Calculated properties

Measurements on unstrained CdSnO3 (Pnma) find a band gap of 3.0 eV (powder). Within HSE06@PBE, CdSnO3 (space group R32) (+3% biaxial strain in the (11-20) plane) is found to have a calculated minimum direct energy gap of 1.576 eV. Within PET-MAD-S 1.6 (machine-learned potential), Co4Pt2TiNiAl8 (space group Imm2) is found to have an average volume per atom of 12.9 Å^3/atom. SnGe7 (space group Pmm2) was studied in DFT (PBEsol), where its lowest ω_opt(Γ) (< 0 if imaginary) equals 54.31 1/cm. BaCd4La (space group F-43m) was studied in PET-MAD-S 1.6 (machine-learned potential) (remark: without LO-TO splitting), where its highest-frequency Γ mode without LO–TO splitting equals 141 1/cm. Within HSE06@PBE, a 2D slab of GeSSe is found to have a calculated minimum direct energy gap of 1.401 eV. wurtzite GaSb (space group P63mc) (-1% uniaxial strain along [0001]) was studied in DFT (PBE), where its average volume per atom equals 29.8 Å^3/atom. Within DFT (PBEsol), MgZnO2 (space group P3m1) (-1.2% (0001) biaxial strain) is found to have an average volume per atom of 11.7 Å^3/atom. Within optB88-vdW, HfWN2 (space group P-6m2) (+4.5% biaxial strain in the (0001) plane) is found to have an average volume per atom of 11.4 Å^3/atom. Within DFT (PBE), TaVSe5 (space group I4mm) is found to have a magnetization M of 0.10 Bohr magnetons per atom. Cd2HfO4 (space group Pbam) was studied in r2SCAN meta-GGA (remark: doubtful), where its hole effective mass mh* harmonically averaged over directions equals 1.237 m₀. Within r2SCAN meta-GGA, KPb2Br5 (space group I4/mcm) is found to have a heat of formation of -1.43 eV per atom. Within PET-OMAD-S+D3(BJ) (machine-learned potential), InAlPAs (space group R3m) (-2% (0001) biaxial strain) is found to have a strain energy Es of 8.098 meV/atom and an average in-plane stress (tensile positive) of -2.895 GPa.